DFT results

Calculations on Hf$_{2}$PdAg$_{3}$ (space group P4mm) with DFT-PBEsol yield a mean atomic volume of 17.5 Å3/atom.
With PET-OMat-S+D3(BJ) (machine-learned potential), we obtain for tetragonal sodium borohydride (space group P4$_{2}$/nmc) a mean atomic volume of 8.6 Å3/atom.
Calculations on Fe$_{3}$Ni$_{5}$ (space group R3m) with DFT-PBEsol yield a mean atomic volume of 10.7 Å3/atom.
With DFT-PBEsol, we obtain for CaYPt$_{2}$ (space group Fm$\bar{3}$m) a mean atomic volume of 20.2 Å3/atom.
Calculations on Ca$_{2}$In$_{2}$Bi$_{3}$ (space group C2/m) with DFT (r2SCAN) yield a mean atomic volume of 33.7 Å3/atom.
Calculations on ScIn2N3 (space group Immm) with r2SCAN+rVV10+SOC yield a mean atomic volume of 12.1 Å3/atom.
Calculations on Y$_{2}$Sb (space group P4/nmm) with DFT-PBEsol yield a mean atomic volume of 27.2 Å3/atom.
Calculations on RhCu$_{2}$In (space group I$\bar{4}$m2) with DFT (r2SCAN) yield a mean atomic volume of 14.2 Å3/atom.
Calculations on AuCoS$_{2}$ (space group R$\bar{3}$m) with DFT-PBEsol yield a mean atomic volume of 16.4 Å3/atom.
Calculations on Pt$_{2}$Co$_{3}$Cu$_{3}$ (space group C222) with DFT (r2SCAN) yield a mean atomic volume of 12.5 Å3/atom.
With MACE-MPA-0 (machine-learned potential), we obtain for Hf$_{2}$NiCu$_{3}$Al$_{2}$ (space group P3m1) a mean atomic volume of 15.1 Å3/atom.
With DFT-PBEsol, we obtain for La$_{4}$Pd$_{4}$ZnSn$_{3}$ (space group Pm) a mean atomic volume of 22.9 Å3/atom.
With MACE-MPA-0 (machine-learned potential), we obtain for In4SbP3 (space group P-43m) a mean atomic volume of 28.9 Å3/atom.
With hybrid DFT (HSE06), we obtain for BaIn$_{6}$Ga$_{2}$ (space group P4/mmm) a mean atomic volume of 26.7 Å3/atom.
With DFT (r2SCAN), we obtain for Co$_{6}$BSiGe (space group P$\bar{6}$) (remark: doubtful) a mean atomic volume of 10.4 Å3/atom.
Calculations on TaTi$_{5}$ (space group P6/mmm) with PET-OMat-S (machine-learned potential) yield a mean atomic volume of 17.4 Å3/atom.
In experiments on CsPbBr3 (Pnma), the volume is 39.66 Å³/atom (293 K, diffraction). With DFT-PBEsol, we obtain for CsPbBr3 (space group Cmcm) a mean atomic volume of 37.2 Å3/atom.
Calculations on B$_{3}$PN$_{2}$ (space group Cmcm) with r2SCAN+rVV10 yield a mean atomic volume of 11.2 Å3/atom.
Calculations on AlSiS3 (space group P-31m) with r2SCAN+D3(BJ) yield a mean atomic volume of 19.3 Å3/atom.
Calculations on In$_{2}$AlTeSe$_{2}$ (space group Cm) with MACE-MPA-0+D3(BJ) (machine-learned potential) yield a mean atomic volume of 30.2 Å3/atom.
With DFT (r2SCAN), we obtain for Zr4Rh4In3Ga (space group Imm2) a mean atomic volume of 18.3 Å3/atom.
With DFT-PBEsol, we obtain for Y$_{2}$ScGaN$_{4}$ (space group C2/m) a mean atomic volume of 12.4 Å3/atom.
Calculations on CoNiAu$_{2}$Sn$_{8}$ (space group I4/mmm) with DFT (r2SCAN) yield a mean atomic volume of 22.4 Å3/atom.
Measurements on Ba3SrTa2O9 (P63/mmc) find a volume of 16.34 Å³/atom (diffraction). With DFT-PBEsol, we obtain for Ba$_{3}$SrTa$_{2}$O$_{9}$ (space group P$\bar{3}$m1) a mean atomic volume of 15.4 Å3/atom.